Computed values

MoSi2-type Au2Al / r2SCAN / cell length a: 3.344 Å / c: 8.792 Å / theoretical density: 14.22 g/cm3 / mean distance to the closest neighbouring atom: 2.735 Å / average distance from Au to its 14 nearest neighbors: 2.973 Å
hafnium bismuth antimonide (HfBiSb) (P4/nmm), 1/1 superlattice / HSE06 / elastic modulus C44: 19.32 GPa / highest Gamma-point phonon wavenumber of the calculated cell: 160.9 cm^-1 / ν (Hill average): 0.323 / aggregate compressional wave velocity VP: 3.465 km s⁻¹ / polycrystalline transverse sound velocity: 1.773 km s⁻¹ / Debye temperature from elastic constants: 200.3 K
rhombohedral LaCuO3 / SevenNet-l3i5 (machine-learned potential) / volume: 12 A^3/atom [measured: volume 11.54 Å³/atom (diffraction)]
InAl2GaAsPSb2 (P1), 1 + 1 superlattice / PBEsol (remark: doubtful) / electron effective mass: 0.07 m₀
Hf3Zr3MnInBi (P-6), 1/1 superlattice / WC / density of states within about 0.4 eV of the Fermi energy: 0.996 states/eV per atom
manganese iron cobalt silicide (MnFeCo2Si2) (P2_1/c), 2/2 superlattice / PBEsol+DMFT / calculated band-gap energy: 0.0 eV
Y6Ru4ZnCd intermetallic (P4/mmm), 1/1 superlattice / MS1 (remark: doubtful: it includes the strain energy of another functional's geometry) / formation energy per atom: -0.4 eV/atom
MgLa2CN (Cmme), 2 + 2 superlattice / r2SCAN / density of states within about 0.4 eV of the Fermi energy: 0.435 states/eV per atom